Computed values

formula & space group & method & remark & bulk elastic modulus [GPa] & observed \\
\hline
HfPdSn & Cmcm, no. 63 & PBEsol & - & 147 & - \\
Pd2ZnAl & P4/mmm & PBEsol & - & 167 & - \\
Ga4PAs2Sb & P-4m2 & PBEsol & - & 68 & - \\
zirconium orthogermanate & I4$_{1}$/amd, no. 141 & PBEsol & - & 205 & ZrGeO4 (I41/a): bulk modulus = 238 GPa (high-pressure angle-dispersive powder X-ray diffraction) \\
LaIr$_{3}$Rh$_{2}$ & P6/mmm, no. 191 & PET-OMat-S (machine-learned potential) & - & 194 & - \\
Mo$_{3}$Ag$_{2}$Cu$_{3}$ & Amm2, no. 38 & PBEsol & - & 163 & - \\
CsLi$_{2}$As & R-3m, no. 166 & PBEsol & - & 20 & - \\
Ge$_{4}$SSe$_{3}$ & Pmmm, no. 47 & r2SCAN & - & 64 & - \\
SrMnF$_{6}$ & R-3m, no. 166 & PBEsol & - & 62 & - \\
Ba$_{2}$SrB$_{2}$O$_{6}$ & R-3m, no. 166 & PET-OMAD-S (machine-learned potential) & - & 80 & - \\
TiRuCu$_{2}$ & P4/mmm, no. 123 & HSE06 & - & 187 & - \\
V$_{2}$CuAgO$_{4}$ & P$\bar{6}$m2 & PET-OMat-S (machine-learned potential) & doubtful: it relaxed to a cell whose proportions differ from the given one's by over 8% & 137 & - \\
MgAgSe2O6 & C2/m & SevenNet-l3i5 (machine-learned potential) & - & 39 & - \\
BaRhAg$_{2}$ & R3m, no. 160 & PET-MAD-S 1.6 (machine-learned potential) & - & 46 & - \\
MgSc4C2S & P-6m2 & PET-OMat-S (machine-learned potential) & - & 72 & - \\
NaSrCdBi & F-43m, no. 216 & SevenNet-0 (machine-learned potential) & - & 25 & - \\